DFT results

Compound & Space group & Theory & Remark & Result & experiment \\
\hline
ordered Rb$_{0.25}$Li$_{0.75}$Br & Pmn2$_{1}$ & PBE & - & total magnetic moment per atom 0.00 μB/atom & - \\
PbFe4SbO8 & P1 & r2SCAN & - & cell volume per atom 13.4 Å³ per atom & - \\
Ba$_{7}$O$_{4}$I$_{6}$ & C2/m & r2SCAN+rVV10 & - & formation energy per atom -2.45 eV/atom & - \\
FeAsO$_{4}$ & I4$_{1}$md & r2SCAN+rVV10 & - & density 5.54 g/cm³; energy of cohesion 4.69 eV/atom & FeAsO4 (monoclinic, P21/c): density = 4.32 g/cm³ (single crystal, specific gravity) \\
Pd$_{2}$ClF$_{3}$ & Pmn2$_{1}$ & r2SCAN & - & density 5.46 g/cm³; energy of cohesion 3.21 eV/atom & - \\
SrCO$_{3}$ & P4$_{1}$2$_{1}$2 & HSE06 & - & computed bandgap 7.09 eV & - \\
Na$_{2}$S$_{2}$O$_{6}$ & Pnnm & PBE & - & formation energy per atom -1.57 eV/atom & Na2S2O6 (phase not stated): formation enthalpy = -399.9 kcal/mol (298 K) \\
LiSb$_{3}$O$_{4}$Br$_{2}$ & Amm2 & r2SCAN & - & total magnetic moment per atom 0.00 μB/atom & - \\
Zr$_{6}$Fe$_{13}$Sb & I4/mcm & r2SCAN & the magnetic order is undecided & total magnetic moment per atom 1.51 μB/atom & - \\
CsLiMoO$_{4}$ & F$\bar{4}$3m & r2SCANh & - & computed E$_{g}$ (direct) 6.00 eV; density 3.36 g/cm³; formation energy with respect to competing phases 6 meV atom⁻¹ & optical gap = 4.2 eV (single crystal, optical absorption edge) \\
Sr$_{3}$CuFe$_{2}$O$_{8}$ & Pmmm & r2SCAN & - & formation energy per atom -2.18 eV/atom & - \\
BaSiO3 & R-3m & r2SCAN & - & density 5.98 g/cm³; formation energy with respect to competing phases 256 meV atom⁻¹; energy of cohesion 6.03 eV/atom & BaSiO3 (orthorhombic, P212121): density = 4.399 g/cm³ (298 K) \\